Computed values

At the DFT (PBEsol) level, monoclinic Cr7Te8 (C2/m) shows a formation energy from the elements of -0.03 eV/atom.
At the HSE06 hybrid DFT level, rhombohedral CaCu4P2 (R-3m) (remark: doubtful: it includes the strain energy of another functional's geometry) shows a formation energy from the elements of -0.49 eV/atom.
According to r2SCAN meta-GGA, monoclinic Ir2Ni2Ge3Si (Pm) has a formation energy from the elements of -0.40 eV/atom.
According to TM, RuAsS (P21) (remark: doubtful: it includes the strain energy of another functional's geometry) has a formation energy from the elements of -0.55 eV/atom.
At the PET-OMAD-S (machine-learned potential) level, trigonal ZrMo2Se2Te4 (P3m1) (remark: doubtful: it includes the strain energy of another functional's geometry) shows a formation energy from the elements of -0.57 eV/atom.
At the r2SCAN meta-GGA level, rhombohedral BaZrP2 (R-3m) shows a formation energy from the elements of -1.36 eV/atom.
According to DFT (PBEsol), rhombohedral MgNi4Ga3 (R-3m) has a formation energy from the elements of -0.41 eV/atom.
At the PET-OMat-S (machine-learned potential) level, rhombohedral Mo2SnC (R3m) shows a formation energy from the elements of 0.00 eV/atom.
According to HSE06+D3(BJ), C10H10Br2CdN6O2 (P-1) (remark: doubtful: it includes the strain energy of another functional's geometry) has a formation energy from the elements of -0.28 eV/atom.
At the r2SCAN meta-GGA level, monoclinic Ba2Ag2Bi2Se3S3 (Pm) shows a formation energy from the elements of -1.03 eV/atom.
According to HSE06 hybrid DFT, NiCu3InBi (P3m1) (remark: doubtful: it includes the strain energy of another functional's geometry) has a formation energy from the elements of 0.10 eV/atom.
According to DFT-LDA, fct PtFe (remark: not the ground state; doubtful: it includes the strain energy of another functional's geometry) has a formation energy from the elements of -0.14 eV/atom. In the lab, PtFe (P4/mmm) shows a formation enthalpy of -45.9 kJ/mol (give or take 0.02).
According to DFT (PBEsol), Au3BiTe4 (C2/m) has a formation energy from the elements of -0.08 eV/atom.
According to HSE06 hybrid DFT, monoclinic MgSn2Se3 (C2/m) (C2/m-ordered) has a formation energy from the elements of -0.69 eV/atom.
At the PET-OMat-S+D3(BJ) (machine-learned potential) level, monoclinic HfZr2S3Se3 (Cm) shows a formation energy from the elements of -1.51 eV/atom.
According to DFT-LDA, cubic BaSrLaRuO6 (F-43m) (remark: not the ground state) has a formation energy from the elements of -2.65 eV/atom.
According to optPBE-vdW, orthorhombic Zr3Hf2TiGe2P (Amm2) (Amm2 ordered phase, 33% dissimilar pairs) (remark: doubtful: it includes the strain energy of another functional's geometry) has a formation energy from the elements of -0.84 eV/atom.
At the PET-MAD-S 1.6 (machine-learned potential) level, triclinic Cu2CdGeSe2Te2 (P1) (P1 ordered phase, 50% dissimilar pairs) shows a formation energy from the elements of -0.25 eV/atom.
At the r2SCAN meta-GGA level, InGa3As2P2 (Pmm2) shows a formation energy from the elements of -0.44 eV/atom.
At the DFT (PBEsol) level, orthorhombic HfAlGe (Cmcm) shows a formation energy from the elements of -0.50 eV/atom.
At the DFT (PBEsol) level, CdGaPSe (R3m) shows a formation energy from the elements of -0.41 eV/atom.
According to DFT (PBEsol), tetragonal SrEuPd4Sn4 (P4mm) has a formation energy from the elements of -0.76 eV/atom.
According to DFT-LDA, orthorhombic SiCP2 (Pmn2_1) (remark: doubtful: it includes the strain energy of another functional's geometry) has a formation energy from the elements of 0.37 eV/atom.
At the rVV10 level, orthorhombic TiCo6Al5 (Cmmm) (remark: doubtful: it includes the strain energy of another functional's geometry) shows a formation energy from the elements of -0.60 eV/atom.